Simulation summary

PBEsol gives Cu₂GeTe₃ (Imm2) (+1% biaxial strain in the (100) plane) a volume of 26.5 Å³/atom. r²SCAN predicts that SrPtAs (P6₃/mmc) (-1.2% uniaxial strain along [1-100]) has a volume of 23.6 Å³/atom. PBE gives Pt₆GeSi₂ (P6̄2m) (-1% biaxial strain in the (0001) plane) a volume of 15.2 Å³/atom. MACE-MPA-0 (machine-learned potential) gives CoNi2Ru (P3m1) a volume of 11.8 Å³/atom. PBEsol gives Sc₂CrN₂O₂ (P6̄m2) a volume of 10.9 Å³/atom. PBE gives In₂Al₂AsSb₃ (Imm2) (at 2 GPa) a volume of 24.6 Å³/atom. GFN1-xTB (tight binding) predicts that SnSi₄Ge₅ (I4̄m2) (-1.2% biaxial strain in the (001) plane) has a volume of 23.7 Å³/atom. r²SCAN predicts that Sc₂InN₃ (Immm) has a volume of 11.8 Å³/atom. r²SCAN predicts that Cu₂GaAlO₄ (P3̄m1) has a volume of 10.4 Å³/atom. r2SCAN+rVV10 gives MoTi₂Se₆ (C2/m) a volume of 21.2 Å³/atom. LDA predicts that NbMo₃S₈ (P6̄m2) (-1.5% uniaxial strain along [0001]) has a volume of 16.9 Å³/atom. MACE-MPA-0 (machine-learned potential) predicts that SnSrTi2O6 (P4mm) (remark: doubtful: it relaxed to a cell whose proportions differ from the given one's by over 8%) has a volume of 13.6 Å³/atom. PBEsol predicts that Cd₄Hg₄Te₇Se (P3m1) (+2.4% biaxial strain in the (10-10) plane) has a volume of 34.5 Å³/atom. r²SCAN predicts that CuPt-ordered InGaAs2 (R3m) (+1% biaxial strain in the (0001) plane) has a volume of 26.0 Å³/atom. PBEsol predicts that HgTe (F4̄3m) has a volume of 34.5 Å³/atom. Experimentally, it has a volume of 33.70 Å³/atom (diffraction). PET-OMat-S (machine-learned potential) predicts that rutile CrO2 (P42/mnm) (-2.4% biaxial strain in the (110) plane) has a volume of 9.6 Å³/atom. Experiment gives unstrained CrO2 (P42/mnm) a volume of 9.50 Å³/atom (diffraction). PBE gives TaTiC₂ (R3̄m) (-2.4% uniaxial strain along [1-100]) a volume of 10.6 Å³/atom. PBE+D3(BJ) predicts that TaWSn₂S₈ (Pmm2) has a volume of 20.8 Å³/atom. r2SCAN+rVV10 gives clausthalite (PbSe) a volume of 29.0 Å³/atom. Experiment gives it a volume of 28.45 Å³/atom (120 K, diffraction). PBEsol gives Nb2C (P-3m1) a volume of 13.8 Å³/atom. PET-OMat-S (machine-learned potential) predicts that Hf₃Ta₃BC₅ (Cm) (-1.6% biaxial strain in the (001) plane) has a volume of 11.7 Å³/atom. MACE-MPA-0 (machine-learned potential) gives cubic double perovskite Sr₂NiWO₆ (at 2 GPa) a volume of 12.7 Å³/atom. Experiment gives Sr2NiWO6 (I4/m) at ambient pressure a volume of 12.22 Å³/atom (diffraction). PET-MAD-S 1.6 (machine-learned potential) gives SnAs₂S₂Te₂ (I4̄m2) a volume of 25.3 Å³/atom. PBEsol gives Ta₂NbN₃ (R32) (-1.6% biaxial strain in the (10-10) plane) a volume of 10.4 Å³/atom. PBE predicts that Sr₂ScS₃F (I4mm) (at 3 GPa) has a volume of 23.4 Å³/atom. PBE predicts that Sr2TiSnO6 (Fm-3m) (at 1.5 GPa) has a volume of 12.9 Å³/atom. PBEsol predicts that Ni₂Pt₂GeSi₃ (Pm) (at 2.5 GPa) has a volume of 13.6 Å³/atom. PBE+D3(BJ)-ATM gives ZrNbO₄ (P4/mmm) a volume of 10.6 Å³/atom. MACE-MPA-0 (machine-learned potential) gives MoAg (R3̄m) a volume of 16.5 Å³/atom. r²SCAN predicts that Ag3Mo (Fm-3m) (remark: not the ground state; doubtful: the cell isn't fully relaxed) has a volume of 17.9 Å³/atom. CHGNet 0.3.0 (machine-learned potential) predicts that RuCoSnAl (P4mm) (+1% biaxial strain in the (001) plane) has a volume of 14.5 Å³/atom. MACE-MPA-0 (machine-learned potential) gives HfMo2N3 (P-6m2) a volume of 10.7 Å³/atom.